* ZrRhAs (space group F-43m): HSE06 calculated largest spacing between adjacent energy levels near the Fermi level 1.744 eV, calculated electronic gap between occupied and empty levels 1.744 eV
* WVS3Te (space group P3m1), P substituting for S (site 5 of 6), 1 in 18: r2SCAN+D3(BJ) substitution energy 1.3 eV
* NaC (space group Immm), Mg substituting for Na, 1 in 16: r2SCAN (remark: doubtful) total spin moment m_s of the cell 0.106 μ_B, largest single-site spin moment (m_max) 0.002 μ_B
* ordered Si0.5Ge0.5 (space group Fmmm, orthorhombic), (001) face, 14.6 Å film, hydrogen-capped: r2SCAN E_vac − E_CBM 3.7 eV
* ordered Na0.5Li0.5Ag2Cl3 (space group Cmmm, orthorhombic): LDA mean atomic volume 19 Å3/atom
* Mg2Sc2Pt3 (space group R-3m, rhombohedral): PBEsol min. optical phonon freq. at Γ (imag. as negative) 68.10 cm^-1
* Sr2AuN (space group R3m): PET-OMat-S (machine-learned potential) mean atomic volume 25 Å3/atom; vs experiment: Sr2AuN (Cmcm): volume 23.61 Å³/atom (diffraction)
* Mo (space group Im-3m), Ti substituting for Mo, 1 in 32: TPSS density of states within about 0.4 eV of the Fermi energy 0.622 states/eV per atom
* Ba2OsInO6 (space group Fm-3m), neutral In vacancy, 40-atom cell: GAM (remark: not the ground state; doubtful: the moment doesn't fit the electron count, so bands are partly filled on this k-mesh) total spin moment m_s of the cell 6.011 μ_B, largest single-site spin moment (m_max) 1.251 μ_B
* Ti4Co3 (space group R-3, rhombohedral), neutral Ti vacancy (next to 6 Co and 2 Ti), 28-atom cell: PBEsol+DMFT largest long-lived d-shell local moment in the paramagnetic state 0.308 μ_B, largest instantaneous d-shell moment m_inst 1.666 μ_B
* LaYBiTe (space group R3m, rhombohedral), (11-20) face, 6.7 Å film: r2SCAN work function φ 3.2 eV
* Rb2CdF4 (space group I4/mmm, tetragonal): PBEsol+D3 (remark: without LO-TO splitting) highest phonon wavenumber at q = 0 (without LO–TO splitting) 434 cm^-1